Ba5Al5Pb (P-6m2): theory against experiment

### Lattice constant c
| source | value | notes |
|---|---|---|
| PBE | 11.22 Å | calculated |
| r2SCAN | 11.18 Å | calculated |
| experiment | 11.12 Å | diffraction |

### Lattice constant a
| source | value | notes |
|---|---|---|
| PBE | 6.095 Å | calculated |
| r2SCAN | 6.107 Å | calculated |
| experiment | 6.069 Å | diffraction |